Computed values

crystal	space group	case	method	atomic volume [Å^3/atom]	observed
Ni3YB2	P6/mmm	-	vdW-DF2	12.0	-
AlTi2N	P6_3/mmc	biaxially strained by -1.5% in the (11-20) plane	MACE-MPA-0 (machine-learned potential)	12.9	-
Sn3Pb3S2Te4	P4mm	-	PET-OMat-S (machine-learned potential)	31.9	-
Ni2Ru5Si4	P3m1	-	r2SCAN	13.0	-
ScZrP2	P4/mmm	-	PBEsol	18.0	-
In2Ba2O5	Ima2	-	SevenNet-0+D3(BJ) (machine-learned potential)	17.4	volume = 16.97 Å³/atom (diffraction)
rock-salt PbTe	Fm-3m	-	HISS	34.3	volume = 33.90 Å³/atom (diffraction)
ZnTl2F4	I4/mmm	biaxially strained by -1% in the (001) plane	HSE06	17.4	-